Q: What does r2SCAN+rVV10 give for hexagonal ordered Mo0.5W0.5SSe (P-6m2) ((0001) in-plane biaxial strain of +1.5%)?
A: The theoretical energy band gap is 0.67 eV.
As measured, Mo0.5W0.5SSe (alloy, P63/mmc) has an optical gap of 1.74 eV (nanostructure, UV-Vis absorbance).

Task: estimate the PBE+U result for HgCoMn4O8 (F-43m).
Answer: highest spin magnetic moment among all atomic sites 4.080 μ_B

Task: estimate the PBE result for rhombohedral ordered In0.5Ga0.5AlS3 (R3) (remark: doubtful: it includes the strain energy of another functional's geometry).
Answer: ΔH_f -0.76 eV/atom

Q: What does PBEsol give for CsAuTe (Pmma) (-1.2% biaxial strain in the (001) plane)?
A: The first-shell Au bond distance (max.) is 2.616 angstrom and the relative change in the (001) interplanar spacing is 1.206 %.

Task: estimate the PBEsol result for TiGeSi (P2) (at 12 GPa).
Answer: density of states within about 0.4 eV of the Fermi energy 0.347 states/eV per atom

Task: estimate the WC result for hexagonal YSc (P-6m2) (uniaxial strain ε = +1.5% along [0001]).
Answer: density of states within about 0.2 eV of the Fermi energy 1.950 states/eV per atom and avg. Fermi velocity v_F 2.527 10⁵ m/s

Q: What does PET-OMat-S (machine-learned potential) give for rhombohedral ScAlO3 (scandium aluminate) (R3c) ((0001) in-plane biaxial strain of -0.8%)?
A: The E_strained − E_unstrained is 1.757 meV/atom and the mean in-plane stress (negative in compression) is -3.630 GPa.

Task: estimate the optB88-vdW result for tetragonal Cu4TiS4 (I-42m).
Answer: directional harmonic mean hole mass ⟨1/m_h*⟩⁻¹ 1.452 m_0

Task: estimate the PBE0@PBE result for a nanosheet of ordered W0.5Mo0.5S1.5Se0.5 (uniaxial strain ε_yy = +0.8%, y in-plane and ⊥ shortest lattice vector) (remark: doubtful).
Answer: valence band maximum below the vacuum level 6.45 eV

Task: estimate the PBE+D4 result for trigonal ordered In0.25Ga0.75Te (P3m1).
Answer: ΔH_f -0.27 eV/atom

Task: estimate the PW91 result for hexagonal Ni2Ga (P6_3/mmc).
Answer: theoretical energy band gap 0.00 eV

Q: What does PBE give for orthorhombic Ag2AuSn (Pmm2)?
A: The density of states within about 0.2 eV of the Fermi energy is 0.274 states/eV per atom.